[WC] tetragonal V2Cu3 (space group I4/mmm), constrained to the V2Co3 lattice: electronic density of states near the Fermi level (within about 0.2 eV) = 0.916 states/eV per atom
[SevenNet-l3i5 (machine-learned potential)] tetragonal ZrTiZn (space group P4/mmm): second-order elastic constant C44 = 48.39 GPa, Poisson's ratio from the Hill-averaged bulk and shear moduli = 0.355, polycrystalline P-wave velocity = 4.869 km s⁻¹, polycrystalline transverse sound velocity = 2.308 km s⁻¹, Debye temperature (elastic) = 292.4 K
[DFT (r2SCAN)] CaNi2InZn2 (space group P-3m1), on the lattice of CaNi2AgZn2: electronic density of states near the Fermi level (within about 0.2 eV) = 0.377 states/eV per atom
[DFT-PBEsol] tetragonal Ti3Ir2Pt (space group P4/mmm), +2.4% (001) biaxial strain: electronic density of states near the Fermi level (within about 0.2 eV) = 1.095 states/eV per atom, E_strain = 16.80 meV per atom, average in-plane normal stress (+ tensile, − compressive) = 5.839 GPa
[rev-vdW-DF2] cubic Sr3AuN (space group Pm-3m): enthalpy of formation = -0.64 eV atom⁻¹
[HLE17] monoclinic InAl3Ga2N6 (space group Cm), -1.5% (001) biaxial strain: calculated band gap = 3.06 eV
[DFT (r2SCAN)] stannite Cu2ZnGeSe4 (space group I-42m), +5.4% shear strain between [001] and [100] (remark: doubtful: the gap is so narrow that the bands may be crossed or inverted): calculated minimum direct band gap = 0.076 eV [measured: unstrained Cu2ZnGeSe4 (I-4): band gap = 1.38 eV (powder, diffuse reflectance)]
[HSE12] orthorhombic AlVO4 (space group Cmcm): calculated band gap = 5.26 eV
[TASK] tetragonal HgZnSe2 (space group P-4m2): electron effective mass m* = 0.09 m_e
[EAM (force field)] rhombohedral Ta2CuAl3 (space group R-3m) (remark: doubtful: it relaxed to a cell whose proportions differ from the given one's by over 8%): second-order elastic constant C44 = 31.69 GPa, Poisson's ratio from the Hill-averaged bulk and shear moduli = 0.370, polycrystalline P-wave velocity = 4.298 km s⁻¹, polycrystalline transverse sound velocity = 1.953 km s⁻¹, Debye temperature (elastic) = 259.4 K
[DFT (r2SCAN)] cubic V6IrGa (space group Pm-3): dimensionless electron–phonon coupling λ_el-ph = 0.764, electronic mean free path ℓ at 300 K = 2.061 nm
[DFT-PBEsol] LuAlTa2O8 (space group Imm2): incompressibility = 209 GPa